formula; symmetry; method; remark; ΔH_f [eV/atom]; measured
Lu2SSe2; P-6m2; MACE-MPA-0 (machine-learned potential); -; -1.67; -
hexagonal Ga2Re; #194; DFT-r2SCAN; -; 0.30; -
AsO2; P42/mnm; DFT-r2SCAN; -; -0.92; As2O4 (phase not stated): formation enthalpy -176 kcal/mol (298 K)
MgV2O6; Fm-3m; DFT-PBE; -; -2.08; MgV2O6 (C2/m): formation enthalpy -2200 kJ/mol (298 K, Kubaschewski's thermochemical tables)
tetragonal Al2Ga4N8SbY; #119; DFT-PBE; -; -0.46; -
trigonal C6Si5Sn; #156; optB88-vdW; doubtful: it includes the strain energy of another functional's geometry; 0.01; -
cubic GaInPt; #216; PET-OMAD-S (machine-learned potential); -; -0.47; -
rhombohedral CSiTaTi; #160; PET-OMAD-S (machine-learned potential); -; -0.69; -